Calculated properties

compound; symmetry; case; measured; theory; volume [Å³ per atom]
MoCo2B4; Immm; -; volume 8.34 Å³/atom (diffraction); DFT-LDA; 8
Pt6AgAu; P4/mmm; -3% equibiaxial strain in (001); -; PET-OMat-S (machine-learned potential); 16